{"formula": "MgZnO₂", "sg": "Pmn2₁", "xc": "PBE", "calculated band gap [eV]": 1.74, "measured": "Mg0.5Zn0.5O (alloy): band gap 4.5 eV (film)"}
{"formula": "Ba₂TiSnO₆", "sg": "Amm2", "xc": "PBEsol", "energy of formation [eV/atom]": -2.77}
{"formula": "GeSi₅N₈", "sg": "R-3m", "xc": "PET-OMat-S (machine-learned potential)", "volume [Å³/atom]": 8.7}
{"formula": "Ir₂Cu", "sg": "I4/mmm", "xc": "PBE", "volume [Å³/atom]": 13.9}
{"formula": "ZrVF₆", "sg": "I4/mmm", "xc": "PBEsol", "remark": "doubtful", "largest spin moment on one atom [μB]": 2.071}
{"formula": "KNa₂Cl₃", "sg": "Immm", "xc": "SevenNet-l3i5 (machine-learned potential)", "lowest optical phonon at the zone centre (negative if imaginary) [cm⁻¹]": 63.34}
{"formula": "GaAlO₃", "sg": "R3m", "xc": "PBEsol", "shear modulus (Hill average) [GPa]": 102.2, "Young's modulus (Hill average) [GPa]": 264.6, "elastic constant C11 [GPa]": 362.1, "elastic constant C12 [GPa]": 207.3, "elastic constant C13 [GPa]": 107.7}
{"formula": "cubic Mn₃Ga", "sg": "Fm-3m", "xc": "vdW-DF-C09", "remark": "not the ground state", "net moment [μB/atom]": 0.65, "measured": "Mn3Ga (cubic D0_3, Fm-3m): saturation moment per atom 0.133 μB (film, 300 K, on V-buffered MgO, possible atomic disorder)"}
{"formula": "Ta₂V₃CN₄", "sg": "P3m1", "xc": "PBE", "energy of formation [eV/atom]": -0.93}
{"formula": "dhcp gold", "xc": "PBEsol", "remark": "doubtful", "volume [Å³/atom]": 17.3, "measured": "Au (Fm-3m): volume 16.88 Å³/atom (293 K, diffraction)"}
{"formula": "CaMgMn₂Bi₄", "sg": "Pmm2", "case": "under 2 GPa", "xc": "PBEsol", "lattice constant a [Å]": 4.400, "lattice constant b [Å]": 4.403, "lattice constant c [Å]": 9.844, "density [g/cm³]": 8.795, "mean distance to the nearest neighbour [Å]": 2.948, "shortest distance from Mg to its first shell of neighbours [Å]": 3.117}
{"formula": "W₂MoO₉", "sg": "P-3m1", "xc": "PBE", "calculated smallest direct gap [eV]": 0.471}
{"formula": "SrMgCuP₂", "sg": "P3m1", "xc": "MACE-MPA-0 (machine-learned potential)", "elastic constant C44 [GPa]": 36.53, "Poisson's ratio (Hill average)": 0.248, "longitudinal speed of sound in a polycrystal [km/s]": 5.150, "transverse speed of sound in a polycrystal [km/s]": 2.983, "elastic Debye temperature [K]": 354.9}
{"formula": "InGaAsSb", "sg": "P3m1", "xc": "PBE", "lattice constant a [Å]": 4.373, "lattice constant c [Å]": 14.45, "density [g/cm³]": 5.289, "mean distance to the nearest neighbour [Å]": 2.623}
{"formula": "PbO", "case": "sheet", "xc": "PW91", "calculated smallest direct gap [eV]": 2.840}
{"formula": "Nb2MnRu5C2", "sg": "P4/mbm", "xc": "PBE", "lattice constant a [Å]": 9.415, "lattice constant c [Å]": 2.896}
{"formula": "tsumoite (bismuth monotelluride)", "xc": "GFN1-xTB (tight binding)", "volume [Å³/atom]": 30.9, "measured": "volume 33.89 Å³/atom (diffraction)"}
{"formula": "lutetium orthoaluminate", "sg": "C2/m", "xc": "PBE", "energy of formation [eV/atom]": -3.22}
{"formula": "IrCo3", "sg": "Pm-3m", "xc": "PBE", "remark": "without LO-TO splitting", "top optical phonon [cm-1]": 201}
{"formula": "Mg₂SSe", "sg": "P3m1", "case": "under uniaxial strain of +2% in the [0001] direction", "xc": "PBE0@PBE", "calculated smallest direct gap [eV]": 4.393}
{"formula": "SnSi5C6", "sg": "P3m1", "case": "at 3 GPa", "xc": "GFN1-xTB (tight binding)", "volume [Å³/atom]": 11.4}
{"formula": "LaAl2Ge2", "sg": "P-3m1", "xc": "PBEsol", "density of states within about 0.2 eV of the Fermi level [states/eV per atom]": 0.367, "Drude plasma energy (mean over directions) [eV]": 4.390, "Drude plasma energy (in the basal plane) [eV]": 5.165, "Drude plasma energy (along c) [eV]": 2.111, "resistivity times mean free path, ρλ (mean over directions) [10⁻¹⁶ Ω m²]": 17.81, "resistivity times mean free path, ρλ (in the basal plane) [10⁻¹⁶ Ω m²]": 13.25}
{"formula": "SnGeSi₂N₄", "sg": "I-4", "xc": "PBEsol", "density [g/cm³]": 5.019, "mean distance to the nearest neighbour [Å]": 1.925, "lattice constant a [Å]": 5.171, "lattice constant c [Å]": 7.510, "mean distance from the Sn site to its 4 nearest neighbours [Å]": 2.500}
{"formula": "K₆TiVO₇", "sg": "Pc", "xc": "PBE+U", "lattice constant a [Å]": 6.650, "lattice constant b [Å]": 9.291, "lattice constant c [Å]": 11.50, "β of the conventional cell [°]": 123.5}
{"formula": "HfNb2TiC4", "sg": "C2/m", "xc": "PBEsol", "volume [Å³/atom]": 11.0}
{"formula": "Cd2Zn3S4Se", "sg": "R3m", "xc": "PBEsol", "calculated band gap [eV]": 1.19}
{"formula": "SnGe4Se3Te2", "sg": "R3m", "xc": "PBEsol", "remark": "doubtful: the gap is so narrow that the bands may be inverted", "mean electron mass [m_e]": 0.14}
{"formula": "rock-salt magnesium monosulfide", "sg": "Fm-3m", "xc": "r2SCAN", "calculated smallest direct gap [eV]": 4.662}
{"formula": "Na₂SnWO₆", "sg": "R-3", "xc": "PBE", "volume [Å³/atom]": 12.1}
{"formula": "AlBNP", "sg": "R3m", "xc": "PBE0@PBE", "calculated smallest direct gap [eV]": 3.127}
{"formula": "Ge11Si3", "sg": "Cm", "xc": "r2SCAN", "lattice constant a [Å]": 13.17, "lattice constant b [Å]": 3.973, "lattice constant c [Å]": 11.91, "density [g/cm³]": 4.727, "mean distance to the nearest neighbour [Å]": 2.416, "β of the conventional cell [°]": 95.76}
{"formula": "GaSbSeTe₂", "case": "atomically thin sheet", "xc": "r2SCAN", "remark": "doubtful", "ionization energy [eV]": 5.29}